First-principles data

formula & space group & method & result & lab value \\
\hline
Rb2KAsCl3F3 & Fmm2 & DFT (r2SCAN) & calculated density 2.953 g/cc; mean distance to the closest neighbouring atom 2.477 angstrom; lattice constant a 8.877 angstrom; b-axis length 10.99 angstrom; unit-cell edge length c 10.33 angstrom; mean nearest-neighbor distance dNN(F) 1.946 angstrom & - \\
In (indium) & I4/mmm & DFT-PBEsol & calculated density 7.543 g/cc; mean distance to the closest neighbouring atom 3.265 angstrom & density = 7.31 g/cm³ (A6, 298 K) \\
ordered Mo0.5W0.5O3 & Amm2 & DFT-PBEsol & calculated density 5.578 g/cc; mean distance to the closest neighbouring atom 1.789 angstrom; lattice constant a 7.393 angstrom; b-axis length 5.486 angstrom; unit-cell edge length c 5.517 angstrom; W–neighbour distance averaged over the 6 closest atoms 1.930 angstrom & - \\
Cd2AsPSe6 & R3 & r2SCAN+D3(BJ) & calculated density 5.285 g/cc; mean distance to the closest neighbouring atom 2.363 angstrom; lattice constant a 6.563 angstrom; unit-cell edge length c 20.33 angstrom; P–neighbour distance averaged over the 4 closest atoms 2.234 angstrom; As–neighbour distance averaged over the 4 closest atoms 2.323 angstrom & - \\
stibioclaudetite (SbAsO3) & P2_1/c & PBE+D3(BJ) & calculated density 5.109 g/cc; mean distance to the closest neighbouring atom 1.867 angstrom; lattice constant a 4.511 angstrom; unit-cell edge length c 6.760 angstrom; lattice parameter β (conventional cell) 126.4 deg; As–neighbour distance averaged over the 3 closest atoms 1.829 angstrom & a = 4.58, b = 13.16 Å (X-ray diffraction, on the paper's own axes) \\
Y4HfZr3O14 & R-3m & DFT-PBE & calculated density 5.857 g/cc; mean distance to the closest neighbouring atom 2.138 angstrom; lattice constant a 7.448 angstrom; unit-cell edge length c 18.27 angstrom; Hf–neighbour distance averaged over the 6 closest atoms 2.073 angstrom; Zr–neighbour distance averaged over the 6 closest atoms 2.092 angstrom & - \\
ordered CsI0.25Br0.75 & Im-3m & DFT-PBE & calculated density 4.164 g/cc; mean distance to the closest neighbouring atom 3.875 angstrom; lattice constant a 8.948 angstrom; Br–neighbour distance averaged over the 8 closest atoms 3.875 angstrom; I–neighbour distance averaged over the 8 closest atoms 3.875 angstrom & - \\
YNiAl & P-62m & DFT-PBE & calculated density 5.289 g/cc; mean distance to the closest neighbouring atom 2.694 angstrom; lattice constant a 6.974 angstrom; unit-cell edge length c 3.904 angstrom; Ni–neighbour distance averaged over the 9 closest atoms 2.769 angstrom & a = 7.04, c = 3.84 Å (ZrNiAl type) \\
Pb4Sn2S4TeSe & C2 & DFT-PBEsol & calculated density 7.272 g/cc; mean distance to the closest neighbouring atom 2.911 angstrom; lattice constant a 7.323 angstrom; b-axis length 12.69 angstrom; unit-cell edge length c 7.327 angstrom; lattice parameter β (conventional cell) 110.0 deg & - \\
ordered BeTe0.25Se0.75 & P-43m & DFT-PBEsol & calculated density 4.574 g/cc; mean distance to the closest neighbouring atom 2.263 angstrom; lattice constant a 5.259 angstrom; Te–neighbour distance averaged over the 4 closest atoms 2.370 angstrom; Se–neighbour distance averaged over the 4 closest atoms 2.248 angstrom & - \\
Ge4SnSiN8 & R3m & DFT-PBE & calculated density 6.206 g/cc; mean distance to the closest neighbouring atom 1.919 angstrom; lattice constant a 5.907 angstrom; unit-cell edge length c 14.59 angstrom; Si–neighbour distance averaged over the 4 closest atoms 1.841 angstrom; Sn–neighbour distance averaged over the 4 closest atoms 2.119 angstrom & - \\
ordered Nb3Al0.5In0.5 & Pm-3 & DFT-PBE & calculated density 8.008 g/cc; mean distance to the closest neighbouring atom 2.635 angstrom; lattice constant a 5.254 angstrom; Al–neighbour distance averaged over the 12 closest atoms 2.917 angstrom; In–neighbour distance averaged over the 12 closest atoms 2.958 angstrom & - \\
Ta3MoO6 & R3 & DFT (r2SCAN) & calculated density 10.78 g/cc; mean distance to the closest neighbouring atom 2.093 angstrom; lattice constant a 4.850 angstrom; unit-cell edge length c 16.67 angstrom; Ta–neighbour distance averaged over the 6 closest atoms 2.117 angstrom & - \\
In2AlGaP4 & Cm & DFT-PBE & calculated density 3.981 g/cc; mean distance to the closest neighbouring atom 2.432 angstrom; lattice constant a 13.41 angstrom; b-axis length 4.044 angstrom; unit-cell edge length c 7.029 angstrom; lattice parameter β (conventional cell) 99.90 deg & - \\
ordered Sn0.75Si0.25 & P1 & DFT-PBEsol & calculated density 5.873 g/cc; mean distance to the closest neighbouring atom 2.615 angstrom; lattice constant a 6.376 angstrom; b-axis length 6.531 angstrom; unit-cell edge length c 6.661 angstrom; Si–neighbour distance averaged over the 4 closest atoms 2.618 angstrom & - \\
Ta2W4C3N3 & Cm & DFT (r2SCAN) & calculated density 15.41 g/cc; mean distance to the closest neighbouring atom 2.191 angstrom; lattice constant a 5.844 angstrom; b-axis length 5.696 angstrom; unit-cell edge length c 7.751 angstrom; lattice parameter β (conventional cell) 100.9 deg & - \\
ZrScAg5Hg & Amm2 & DFT (r2SCAN) & calculated density 9.602 g/cc; mean distance to the closest neighbouring atom 2.929 angstrom; lattice constant a 4.755 angstrom; b-axis length 6.009 angstrom; unit-cell edge length c 10.61 angstrom; Hg–neighbour distance averaged over the 12 closest atoms 3.000 angstrom & - \\
CdNi2O4 & Fd-3m & DFT-PBEsol & calculated density 6.476 g/cc; mean distance to the closest neighbouring atom 1.977 angstrom; lattice constant a 8.447 angstrom; Cd–neighbour distance averaged over the 4 closest atoms 2.137 angstrom & - \\
KInGa2 & Fm-3m & DFT-PBEsol & calculated density 5.236 g/cc; mean distance to the closest neighbouring atom 3.115 angstrom; lattice constant a 7.193 angstrom; In–neighbour distance averaged over the 8 closest atoms 3.115 angstrom; Ga–neighbour distance averaged over the 8 closest atoms 3.115 angstrom & - \\
GaTe (gallium telluride) & I4/mcm & DFT-PBE & calculated density 5.758 g/cc; mean distance to the closest neighbouring atom 2.851 angstrom; lattice constant a 8.222 angstrom; unit-cell edge length c 6.735 angstrom; Ga–neighbour distance averaged over the 4 closest atoms 3.046 angstrom & GaTe (monoclinic, C2/m): density = 5.44 g/cm³ \\
Mo4AlCrN6 & R3 & DFT-PBEsol & calculated density 8.122 g/cc; mean distance to the closest neighbouring atom 2.065 angstrom; lattice constant a 4.860 angstrom; unit-cell edge length c 16.39 angstrom; Cr–neighbour distance averaged over the 6 closest atoms 2.101 angstrom; Al–neighbour distance averaged over the 6 closest atoms 2.045 angstrom & - \\
Hf2Ta2NbCN4 & Cm & DFT-PBEsol & calculated density 13.30 g/cc; mean distance to the closest neighbouring atom 2.170 angstrom; lattice constant a 10.44 angstrom; b-axis length 3.132 angstrom; unit-cell edge length c 7.724 angstrom; lattice parameter β (conventional cell) 119.6 deg & - \\
Hf2Ga & I4/mcm & DFT (r2SCAN) & calculated density 12.12 g/cc; mean distance to the closest neighbouring atom 2.773 angstrom; lattice constant a 6.676 angstrom; unit-cell edge length c 5.245 angstrom; Hf–neighbour distance averaged over the 5 closest atoms 2.860 angstrom & a = 6.69, c = 5.294 Å (diffraction) \\
In3Ga9Te2SeS9 & P31m & PBE+D3(BJ) & calculated density 4.507 g/cc; mean distance to the closest neighbouring atom 2.446 angstrom; lattice constant a 6.510 angstrom; unit-cell edge length c 16.01 angstrom; Se–neighbour distance averaged over the 3 closest atoms 2.432 angstrom; Te–neighbour distance averaged over the 3 closest atoms 2.615 angstrom & - \\
LuVSe4 & I4_1/amd & DFT-PBEsol & calculated density 5.785 g/cc; mean distance to the closest neighbouring atom 2.344 angstrom; lattice constant a 9.162 angstrom; unit-cell edge length c 7.412 angstrom; Lu–neighbour distance averaged over the 8 closest atoms 2.892 angstrom & - \\
In2AlGaAs3Sb & Pmm2 & DFT-PBEsol & calculated density 5.218 g/cc; mean distance to the closest neighbouring atom 2.543 angstrom; lattice constant a 4.236 angstrom; b-axis length 8.454 angstrom; unit-cell edge length c 5.978 angstrom; Ga–neighbour distance averaged over the 4 closest atoms 2.560 angstrom & - \\
ordered Sn0.2Si0.8 & C2/m & DFT (r2SCAN) & calculated density 3.381 g/cc; mean distance to the closest neighbouring atom 2.395 angstrom; lattice constant a 13.28 angstrom; b-axis length 3.997 angstrom; unit-cell edge length c 9.800 angstrom; lattice parameter β (conventional cell) 119.2 deg & - \\
AlInGa6As8 & I-42m & DFT (LDA) & calculated density 5.289 g/cc; mean distance to the closest neighbouring atom 2.445 angstrom; lattice constant a 5.665 angstrom; unit-cell edge length c 22.68 angstrom; In–neighbour distance averaged over the 4 closest atoms 2.578 angstrom; Al–neighbour distance averaged over the 4 closest atoms 2.435 angstrom & - \\
SnGeSi2O8 & C2 & DFT-PBEsol & calculated density 3.417 g/cc; mean distance to the closest neighbouring atom 1.677 angstrom; lattice constant a 7.105 angstrom; b-axis length 7.094 angstrom; unit-cell edge length c 7.241 angstrom; lattice parameter β (conventional cell) 90.09 deg & - \\
Na2CaV4O12 & P4/nbm & DFT-PBEsol & calculated density 3.010 g/cc; mean distance to the closest neighbouring atom 1.801 angstrom; lattice constant a 10.35 angstrom; unit-cell edge length c 4.963 angstrom; Ca–neighbour distance averaged over the 8 closest atoms 2.433 angstrom & a = 10.438, c = 4.939 Å (powder diffraction) \\
ICl3F12 & Cm & rev-vdW-DF2 & calculated density 3.108 g/cc; mean distance to the closest neighbouring atom 1.788 angstrom; lattice constant a 14.40 angstrom; b-axis length 5.294 angstrom; unit-cell edge length c 7.383 angstrom; lattice parameter β (conventional cell) 118.9 deg & - \\
Ga4Al2SbP2N3 & Pm & DFT-PBEsol & calculated density 4.718 g/cc; mean distance to the closest neighbouring atom 2.062 angstrom; lattice constant a 6.460 angstrom; b-axis length 3.443 angstrom; unit-cell edge length c 8.841 angstrom; lattice parameter β (conventional cell) 90.93 deg & - \\